## niobium(IV) sulfide (NbS2), freestanding sheet
WC results
density of states within about 0.2 eV of the Fermi level: 0.624 states/eV per atom

## Mg2NiAl in P63/mmc, +0.75% uniaxial strain along [1-100]
r²SCAN results
density of states within about 0.2 eV of the Fermi level: 0.333 states/eV per atom
energy relative to the unstrained cell: 0.317 meV/atom
uniaxial stress, positive in tension: 0.755 GPa

## AgSn2Se3 in Immm, +2% biaxial strain in the (001) plane
TPSS results
density of states within about 0.2 eV of the Fermi level: 0.369 states/eV per atom

## GaTi3C in Pm-3m, #221
rSCAN results
density of states within about 0.2 eV of the Fermi level: 0.576 states/eV per atom

## Co5CuMo2 in Amm2, #38
r²SCAN results
remark: doubtful: a missing or small moment may come from starting with too little spin, or none
density of states within about 0.2 eV of the Fermi level: 0.755 states/eV per atom

## VTiN2 in R-3m, #166, +2.4% [11-20] uniaxial strain, lateral dimensions fixed
MS-PBEl results
density of states within about 0.2 eV of the Fermi level: 0.541 states/eV per atom
mean Fermi velocity: 4.558 10⁵ m/s

## Bi2Cr2Ra in I4/mmm, #139
PBEsol results
density of states within about 0.2 eV of the Fermi level: 0.611 states/eV per atom
largest spin moment on one atom: 3.462 μB

## Au2CuPbSe4 in I-42m
HSE06 results
density of states within about 0.2 eV of the Fermi level: 0.420 states/eV per atom

## diindium monoxide (In2O) in Imma, #74
r²SCAN results
density of states within about 0.2 eV of the Fermi level: 0.265 states/eV per atom

## CrCu2Br6 in R3, #146
optPBE-vdW results
density of states within about 0.2 eV of the Fermi level: 1.039 states/eV per atom
spin polarisation near the Fermi level: 66.27 %
largest spin moment on one atom: 2.830 μB

## hexagonal SnNi3, P = 8 GPa
LDA results
density of states within about 0.2 eV of the Fermi level: 0.549 states/eV per atom

## Ba3SiAlSn2 in Imm2, #44, at the lattice parameters of Ba3GaAlSn2
r²SCAN+D3(BJ)-ATM+SOC results
density of states within about 0.2 eV of the Fermi level: 0.481 states/eV per atom

## BiMg6SbN in F-43m, #216, under biaxial strain of +1% in the (001) plane
LDA results
density of states within about 0.2 eV of the Fermi level: 0.385 states/eV per atom

## Re3V4 in R-3m, #166
PBEsol results
density of states within about 0.2 eV of the Fermi level: 0.483 states/eV per atom

## TiPdSi2 in P4/mmm, +2% biaxial strain in the (001) plane
PBEsol results
density of states within about 0.2 eV of the Fermi level: 0.486 states/eV per atom
energy relative to the unstrained cell: 6.829 meV/atom
mean in-plane stress, positive in tension: 3.639 GPa

## PbPd2 in P6_3/mmc, #194, under biaxial strain of +1% in the (0001) plane
r²SCAN results
remark: doubtful: the average over energy may be far from the value at the Fermi level itself, and can even change the other way
density of states within about 0.2 eV of the Fermi level: 0.473 states/eV per atom

## Cd8Mg in I4/mmm, #139
mBEEF results
density of states within about 0.2 eV of the Fermi level: 0.344 states/eV per atom

## IrRh4Mo3 in Cmm2, #35
OFR2 results
density of states within about 0.2 eV of the Fermi level: 0.945 states/eV per atom

## NiPdScZn in F-43m, #216
r²SCAN-L results
density of states within about 0.2 eV of the Fermi level: 0.665 states/eV per atom
mean Fermi velocity: 5.045 10⁵ m/s

## Ge3Si3C4 in Imm2, #44
OFR2 results
density of states within about 0.2 eV of the Fermi level: 0.126 states/eV per atom

## Ge3PbC6 in R3m, #160
revTPSS results
density of states within about 0.2 eV of the Fermi level: 0.113 states/eV per atom

## Ti3Nb2V2 in C2/m
r²SCAN-L results
density of states within about 0.2 eV of the Fermi level: 1.488 states/eV per atom

## Pd2Si in P-62m
r²SCAN+SOC results
density of states within about 0.2 eV of the Fermi level: 0.202 states/eV per atom

## Bi2GeN in P63/mmc, on the lattice of Sc2GeN
PBEsol results
density of states within about 0.2 eV of the Fermi level: 0.395 states/eV per atom

## TaHf5 in P-62m, #189
LAK results
density of states within about 0.2 eV of the Fermi level: 0.945 states/eV per atom

## YPd2Al in P63/mmc, +1% biaxial strain in the (0001) plane
BLYP results
density of states within about 0.2 eV of the Fermi level: 0.579 states/eV per atom
energy relative to the unstrained cell: 1.719 meV/atom
mean in-plane stress, positive in tension: 1.453 GPa

## Al4Cu5 in I4/mmm, #139, -3% strain applied along the [100] axis
PBEsol results
density of states within about 0.2 eV of the Fermi level: 0.313 states/eV per atom
energy relative to the unstrained cell: 3.504 meV/atom
uniaxial stress, positive in tension: -3.752 GPa

## InB3P4 in Cm, #8
PBEsol results
density of states within about 0.2 eV of the Fermi level: 0.196 states/eV per atom

## Nb8Fe in Fmmm
WC results
density of states within about 0.2 eV of the Fermi level: 1.021 states/eV per atom

## AlCo3Nb2 in P4/mmm, #123, under biaxial strain of +1.5% in the (110) plane
OFR2 results
density of states within about 0.2 eV of the Fermi level: 0.870 states/eV per atom

## Mn2CaSb2 in P-3m1, #164, at the lattice parameters of CaMn2Bi2
r²SCAN results
density of states within about 0.2 eV of the Fermi level: 0.269 states/eV per atom
spin polarisation near the Fermi level: -69.52 %
largest spin moment on one atom: 4.424 μB
measured: unstrained Mn2CaSb2 (P-3m1): ordered moment = 3.46 μB (for Mn, neutron diffraction)

## NiTi7 in I4/mmm, #139
WC results
density of states within about 0.2 eV of the Fermi level: 1.725 states/eV per atom